Computed values

crystal & symmetry & case & functional & result & experiment \\
\hline
indium gallium phosphide InGa6P7 & R3m, rhombohedral & (0001)-plane biaxial strain: +1% & r2SCAN & lowest optical phonon at the zone centre (negative if imaginary) 42.22 cm⁻¹ & - \\
modified-fluorite RuO2 & - & - & mBEEF & volume 9.4 Å³ per atom & RuO2 (P42/mnm): volume = 10.45 Å³/atom (diffraction) \\
Ba3Sc3Ge2SbO14 & P321, trigonal & - & SevenNet-l3i5+D3(BJ) (machine-learned potential) & volume 15.8 Å³ per atom & - \\
Hf2NSe & R3m, rhombohedral & - & AM05 & density of states within about 0.2 eV of the Fermi level 0.529 states/eV per atom; mean Fermi velocity 5.032 10⁵ m/s & - \\